Simulation summary

r²SCAN gives ZrNi2Cd3 in P6/mmm a volume per atom of 18 Å³/atom.
HSE gives V$_2$Al intermetallic in Cmcm ((010)-plane biaxial strain: +2%) a volume per atom of 14 Å³/atom.
r²SCAN gives AlScIn$_2$N$_4$ (aluminum scandium indium nitride) in P2/m a volume per atom of 11 Å³/atom.
PET-OMAD-S (machine-learned potential) predicts that Sn$_4$S$_5$ (tin sulfide) in I4/m has a volume per atom of 24 Å³/atom.
MS1 gives TiPtSi (titanium platinum silicide) in P$\bar{6}$2m a volume per atom of 15 Å³/atom.
r²SCAN gives Ba2ZnCd3O6 in C2 a volume per atom of 15 Å³/atom.
HISS predicts that MgCdHg$_2$S$_4$ (magnesium cadmium mercury sulfide) in Cm has a volume per atom of 25 Å³/atom.
GGA-PBEsol predicts that Zr$_2$WRh intermetallic in P4/mmm has a volume per atom of 18 Å³/atom.
PET-MAD-S 1.6 (machine-learned potential) predicts that NaAgBr6 in R-3 has a volume per atom of 30 Å³/atom.
mBEEF gives GeSn$_3$Ta$_4$ in P$\bar{4}$3m a volume per atom of 28 Å³/atom.
PET-OMat-S (machine-learned potential) gives La$_6$P$_2$SSe$_3$ in C2 a volume per atom of 28 Å³/atom.
HSE gives Co$_2$HfGa intermetallic in P4/mmm a volume per atom of 13 Å³/atom.
WC predicts that SrCaO$_4$ (strontium calcium oxide) in C2 has a volume per atom of 14 Å³/atom.
LDA gives GeHfS in P4/nmm a volume per atom of 17 Å³/atom. Experiment gives it a volume of 17.25 Å³/atom (diffraction).
HISS predicts that Ca4La2AlInO2 in I4/mmm has a volume per atom of 24 Å³/atom.
GGA-PBEsol predicts that Ge$_4$PbS$_2$Se$_3$ in R3m has a volume per atom of 22 Å³/atom.